{"formula": "AlInP₂", "sg": "I-42d, No. 122", "expt.": "Al0.5In0.5P (alloy, F-43m): smallest direct gap 2.69 eV (film, 5 K)", "xc": "vdW-DF3-opt2", "computed least direct gap [eV]": 1.67}
{"formula": "half-Heusler HfPdSn", "sg": "F-43m", "expt.": "volume 20.83 Å³/atom (diffraction)", "xc": "r²SCAN0", "volume [Å³/atom]": 20.8}
{"formula": "monazite EuPO₄", "xc": "r²SCANh", "net moment [μB/atom]": 1.00}
{"formula": "Fe₂B₂O₅", "sg": "P-1, No. 2", "xc": "optB88-vdW", "energy of formation [eV/atom]": -1.91}
{"formula": "CeB4", "sg": "P4/mbm", "xc": "DFT (r2SCAN)", "spin moment of Ce [μB]": 0.22}
{"formula": "orthorhombic FeYbO₃", "xc": "HSE06+D3", "energy of formation [eV/atom]": -2.68}
{"formula": "GaTb₄SbS₉", "sg": "Aea2, No. 41", "expt.": "a = 13.53, b = 13.85, c = 14.05 Å (293 K, diffraction, on the paper's own axes)", "xc": "revPBE+D3", "lattice constant a [Å]": 13.398, "lattice constant b [Å]": 13.673, "lattice constant c [Å]": 13.816}
{"formula": "A15 V₃Si", "expt.": "Young's modulus 213 GPa (ultrasonic), Poisson's ratio 0.298, C11 287.3 GPa (A15, single crystal, 298 K), C12 151 GPa (A15, single crystal, 77 K)", "xc": "vdW-DF2", "isotropic shear modulus [GPa]": 43.4, "isotropic Young's modulus [GPa]": 120, "isotropic Poisson's ratio": 0.386, "elastic constant C11 [GPa]": 220, "elastic constant C12 [GPa]": 153, "elastic constant C13 [GPa]": 153}
{"formula": "3R-InAgO₂", "xc": "DFT-PBE", "energy of formation [eV/atom]": -1.04}
{"formula": "Pb₃Y₅", "sg": "P6₃/mcm, No. 193", "xc": "PBE0", "volume [Å³/atom]": 29.2}
{"formula": "Ta₂NiO₆", "sg": "P4₂/mnm, No. 136", "expt.": "volume 11.33 Å³/atom (diffraction)", "xc": "BEEF-vdW", "volume [Å³/atom]": 11.7}
{"formula": "L12 Pt₃Er", "expt.": "volume 16.63 Å³/atom (diffraction)", "xc": "DFT-PBEsol", "volume [Å³/atom]": 16.4}